Benchmark for KSbB2O6 (Cc)

### Volume
| source | value | notes |
|---|---|---|
| r2SCAN meta-GGA | 12.32 Å³/atom | calculated |
| the RPA on the volume (on r²SCAN's orbitals) | 12.19 Å³/atom | calculated |
| DFT (PBE) | 12.97 Å³/atom | calculated |
| HSE06 hybrid DFT | 12.52 Å³/atom | calculated |
| measured | 12.15 Å³/atom | 293 K, diffraction |